First-principles data

## HfZrSi (space group Ima2)
DFT-r2SCAN results
remark: without LO-TO splitting
highest optical phonon frequency at Γ: 344 1/cm

## CuAlSe2 (space group P42/m), +0.75% biaxial strain in the (001) plane
SOGGA results
remark: without LO-TO splitting
highest optical phonon frequency at Γ: 430 1/cm

## hexagonal CdTe, +1% uniaxial strain along [0001]
CHGNet 0.3.0 (machine-learned potential) results
remark: without LO-TO splitting
highest optical phonon frequency at Γ: 104 1/cm
measured: unstrained CdTe (F-43m): highest zone-centre phonon = 141 cm⁻¹ (Raman scattering)

## TaNbN (space group P$\bar{3}$m1)
PET-MAD-S 1.6 (machine-learned potential) results
remark: without LO-TO splitting
highest optical phonon frequency at Γ: 547 1/cm

## ordered Zn$_2$PdGa$_{0.5}$Al$_{0.5}$ (space group P$\bar{6}$m2)
DFT-PBEsol results
remark: without LO-TO splitting
highest optical phonon frequency at Γ: 341 1/cm

## Mn$_2$CoGe (space group F$\bar{4}$3m), -2% biaxial strain in the (001) plane
DFT-r2SCAN results
remark: doubtful: the run may have ended in a false, metastable or unconverged electronic or spin state; without LO-TO splitting
highest optical phonon frequency at Γ: 281 1/cm

## 2H-NbS2 (space group P63/mmc), +2.25% shear strain between [1-100] and [0001]
rVV10 results
remark: without LO-TO splitting
highest optical phonon frequency at Γ: 385 1/cm
measured: unstrained NbS2 (3-layer polytype, R3m): highest zone-centre phonon = 450 cm⁻¹ (Raman spectroscopy)

## CaSrMgMoO6 (space group F-43m)
DFT-r2SCAN results
remark: without LO-TO splitting
highest optical phonon frequency at Γ: 866 1/cm

## ZrMo2O8 (space group Pmn21), +1.6% biaxial strain in the (001) plane
DFT-r2SCAN results
remark: without LO-TO splitting
highest optical phonon frequency at Γ: 1014 1/cm

## PtRh$_3$ (space group Cmmm), on the lattice of PtPd3
DFT-r2SCAN results
remark: without LO-TO splitting
highest optical phonon frequency at Γ: 199 1/cm

## Ba$_2$HfFeO$_6$ (space group Fm$\bar{3}$m)
DFT-PBEsol results
remark: doubtful; without LO-TO splitting
highest optical phonon frequency at Γ: 746 1/cm

## CaAgGaTe$_3$ (space group Cm)
DFT-PBEsol results
remark: without LO-TO splitting
highest optical phonon frequency at Γ: 215 1/cm

## ordered YPd$_2$Sn$_{0.5}$Si$_{1.5}$ (space group Amm2)
DFT-r2SCAN results
remark: without LO-TO splitting
highest optical phonon frequency at Γ: 412 1/cm

## ordered ZrSSe$_{0.5}$Te$_{0.5}$ (space group P3m1), on the lattice of Pt2S2SeTe
rVV10 results
remark: without LO-TO splitting
highest optical phonon frequency at Γ: 338 1/cm

## ordered PdSi$_{0.25}$Ge$_{0.75}$ (space group Pmm2)
DFT-r2SCAN results
remark: without LO-TO splitting
highest optical phonon frequency at Γ: 369 1/cm

## K2CaHfS4 (space group P2/m)
DFT-HSE06 results
remark: without LO-TO splitting
highest optical phonon frequency at Γ: 316 1/cm

## YAlO$_3$ (space group Imma)
DFT-r2SCAN results
remark: without LO-TO splitting
highest optical phonon frequency at Γ: 777 1/cm

## Na$_3$TaS$_2$Se$_2$ (space group Fmm2)
PET-OMAD-S (machine-learned potential) results
remark: without LO-TO splitting
highest optical phonon frequency at Γ: 426 1/cm

## CuAu$_2$BiIn (space group P3m1)
SevenNet-0 (machine-learned potential) results
remark: without LO-TO splitting
highest optical phonon frequency at Γ: 146 1/cm

## Li$_2$Au$_2$SnPbO$_4$ (space group C2)
DFT-r2SCAN results
remark: without LO-TO splitting
highest optical phonon frequency at Γ: 626 1/cm

## rock-salt PbTe (space group Fm$\bar{3}$m), +0.75% uniaxial strain along [110]
DFT-PBEsol results
remark: without LO-TO splitting
highest optical phonon frequency at Γ: 45 1/cm
measured: unstrained PbTe (Fm-3m): highest zone-centre phonon = 31.7 cm⁻¹ (a transverse optical mode, at 300 K)

## WNbGe$_2$Si$_2$ (space group Cm)
SevenNet-0 (machine-learned potential) results
remark: without LO-TO splitting
highest optical phonon frequency at Γ: 315 1/cm

## Ba$_3$CaN$_2$O (space group P4/mmm)
DFT-HSE06 results
remark: without LO-TO splitting
highest optical phonon frequency at Γ: 440 1/cm

## BaGa$_3$Al$_4$ (space group P4/mmm)
PET-OMat-S (machine-learned potential) results
remark: without LO-TO splitting
highest optical phonon frequency at Γ: 305 1/cm

## LuAl (space group Pm-3m), +0.8% uniaxial strain along [001]
DFT-PBEsol results
remark: without LO-TO splitting
highest optical phonon frequency at Γ: 240 1/cm

## Ba$_2$PdCuSb$_2$ (space group P$\bar{6}$m2)
DFT-PBEsol results
remark: without LO-TO splitting
highest optical phonon frequency at Γ: 199 1/cm

## VTiS$_3$Se (space group P3m1)
rVV10 results
remark: without LO-TO splitting
highest optical phonon frequency at Γ: 379 1/cm

## Zn$_2$GeS$_4$ (space group I$\bar{4}$2m)
DFT-PBEsol results
remark: without LO-TO splitting
highest optical phonon frequency at Γ: 384 1/cm

## Y$_2$PdAg (space group P4/mmm), -1% biaxial strain in the (110) plane
PET-OMat-S (machine-learned potential) results
remark: without LO-TO splitting
highest optical phonon frequency at Γ: 159 1/cm

## Mg2CdZnO4 (space group P-4m2), at 8 GPa
DFT-PBEsol results
remark: without LO-TO splitting
highest optical phonon frequency at Γ: 646 1/cm

## LiScNiSi (space group F$\bar{4}$3m), -1.2% biaxial strain in the (001) plane
PET-OMat-S (machine-learned potential) results
remark: without LO-TO splitting
highest optical phonon frequency at Γ: 459 1/cm

## YLu3O8 (space group Cm)
DFT-HSE06 results
remark: without LO-TO splitting
highest optical phonon frequency at Γ: 1002 1/cm